LiNa$_{3}$O$_{4}$Sr$_{2}$ (Cm) by RS-DDH → computed band gap 5.67 eV
AgB$_{2}$CNiY (I-4m2) by LDA → energy of formation -0.28 eV per atom
Nb$_{2}$Os (P-3m1) by MACE-MPA-0 (machine-learned potential) → shear modulus (Hill average) 81.98 GPa, Young's modulus (Hill average) 223.7 GPa, elastic constant C11 393.6 GPa, elastic constant C12 234.6 GPa, elastic constant C13 220.6 GPa, elastic constant C33 341.4 GPa
InGaSe2 (P3m1), at 2 GPa by HSE06+D3 → change in volume -6.829 %
BGaInP$_{3}$ (P3m1), -2% uniaxial strain parallel to [0001] by PBEsol → computed band gap 0.16 eV
Nb$_{3}$Ta$_{2}$W (Cmmm) by HSE06 → energy of formation -0.01 eV per atom
zinc-blende SeZn, -3% uniaxial strain parallel to [111] by Stillinger-Weber (force field) → volume 22.5 Å³ per atom [observed: unstrained SeZn (F-43m): volume = 22.55 Å³/atom (diffraction)]
VFe (P21/m) by LDA (remark: not the ground state) → density of states within about 0.2 eV of the Fermi level 1.183 states/eV per atom, mean Fermi velocity 2.662 10⁵ m/s, spin polarisation near the Fermi level 43.43 %, largest spin moment on one atom 1.584 μB [observed: VFe (Pm-3m): ordered moment = 0.91 μB (for Fe, ordered alloy, average Fe moment)]
SrAl2S4 (I422), -1.6% biaxial strain in the (110) plane by PBEsol → static permittivity 9.2
CuAl2-type NiTa$_{2}$, (001)-plane biaxial strain: +1.5% by PET-MAD-S 1.6 (machine-learned potential) → volume 15.6 Å³ per atom [observed: unstrained NiTa2 (I4/mcm): volume = 15.69 Å³/atom (diffraction)]
Bi$_{4}$SSe$_{2}$ (R-3m), external pressure of 3 GPa by HSE06+D3(BJ) → lowest optical phonon at the zone centre (negative if imaginary) 36.80 cm⁻¹
Ag2In (Cmcm), +1.5% biaxial strain in the (001) plane, other dimensions held by v2-sregTM → density of states within about 0.2 eV of the Fermi level 0.278 states/eV per atom
Ag2CdThTe4 (P2/m) by r2SCAN → density 7.514 g/cm³, mean distance to the nearest neighbour 2.934 Å, lattice constant a 7.333 Å, lattice constant b 4.449 Å, lattice constant c 7.629 Å, β of the conventional cell 108.1 °
Al$_{2}$CuPdTa$_{2}$ (C2/m) by HSE06 → lowest optical phonon at the zone centre (negative if imaginary) 76.37 cm⁻¹
CuGa$_{2}$S$_{4}$ (I-4) by MACE-MPA-0 (machine-learned potential) → lowest optical phonon at the zone centre (negative if imaginary) 96.15 cm⁻¹
ScIn2AlN4 (Amm2) by r2SCAN → lowest optical phonon at the zone centre (negative if imaginary) 89.94 cm⁻¹, mean lattice thermal conductivity at 300 K 56.21 W/(m K), mean lattice thermal conductivity at 300 K with a single isotope of each element 56.56 W/(m K)
Cu$_{2}$PdTi (P4/mmm) by PBEsol → density of states within about 0.4 eV of the Fermi level 1.316 states/eV per atom, spin polarisation near the Fermi level 18.91 %, highest zone-centre vibration of the computed cell 240.1 cm⁻¹, largest spin moment on one atom 0.613 μB
Al$_{2}$GaGe$_{3}$P$_{3}$S$_{3}$ (P31m) by HSE06+D3(BJ) → volume 21.0 Å³ per atom
CaGeSe$_{4}$Tl$_{2}$ (I-42m) by BEEF-vdW (remark: without LO-TO splitting) → top optical phonon 249 cm⁻¹
Cu$_{3}$In$_{2}$O$_{6}$Y (C2/m) by PBEsol (remark: doubtful) → mean electronic relative permittivity 5.413, long-wavelength refractive index (mean over directions) 2.327
As$_{2}$BaCu$_{4}$ (Cmmm), (100)-plane biaxial strain: +2.4% by r2SCAN → lowest optical phonon at the zone centre (negative if imaginary) 35.55 cm⁻¹
CuLaO (P4/nmm) by HISS (remark: without LO-TO splitting) → top optical phonon 468 cm⁻¹
NbO$_{4}$V (Cmm2) by r2SCAN → largest spin moment on one atom 1.563 μB
As$_{3}$Y$_{2}$Zr (I4/mmm) by MACE-MPA-0 (machine-learned potential) (remark: without LO-TO splitting) → top optical phonon 209 cm⁻¹
BaBi$_{10}$Sr (C2/m) by vdW-DF3-opt2 → volume 33.6 Å³ per atom
CsMgI3 (P63/mmc) by rSCAN → computed band gap 3.70 eV [observed: band gap = 4.8 eV (CsNiCl3 type, approximate value)]
Mo (Im-3m), +1.5% uniaxial strain parallel to [001] by LDA → density of states within about 0.2 eV of the Fermi level 0.648 states/eV per atom, mean Fermi velocity 7.702 10⁵ m/s, Drude plasma energy (mean over directions) 8.578 eV, Drude plasma energy (in the basal plane) 8.606 eV, Drude plasma energy (along c) 8.520 eV, resistivity times mean free path, ρλ (mean over directions) 6.034 10⁻¹⁶ Ω m² [observed: Mo (Im-3m): product of resistivity and mean free path = 6.2 10⁻¹⁶ Ω m² (film, 295 K, by Fuchs' model, Fuchs-Sondheimer fit of resistivity against thickness); unstrained Mo (Im-3m): plasma energy = 7.46 eV (by Drude fit to optical constants), plasma energy = 5.78 eV (from infrared Drude fit, optical), plasma energy = 7.5 eV]
GaMnSi (I4/mmm), (001)-plane biaxial strain: +2% by PBEsol+DMFT → largest lasting moment of a d shell in the paramagnet 0.288 μB, largest instantaneous moment of a d shell 1.833 μB, mass enhancement of the quasiparticles 1.304
CuPtZr$_{4}$ (Cmmm) by r2SCAN (remark: without LO-TO splitting) → top optical phonon 218 cm⁻¹
B19 TiAu (Pmma), +1.5% biaxial strain in the (001) plane, other dimensions held by r2SCAN+SOC (remark: doubtful: the average over energy may be far from the value at the Fermi level itself, and can even change the other way) → density of states within about 0.2 eV of the Fermi level 0.751 states/eV per atom
CdHfScZn (P4mm) by PET-OMat-S (machine-learned potential) → energy of formation -0.19 eV per atom
BiI$_{6}$KSr (P312) by PBEsol (remark: without LO-TO splitting) → top optical phonon 136 cm⁻¹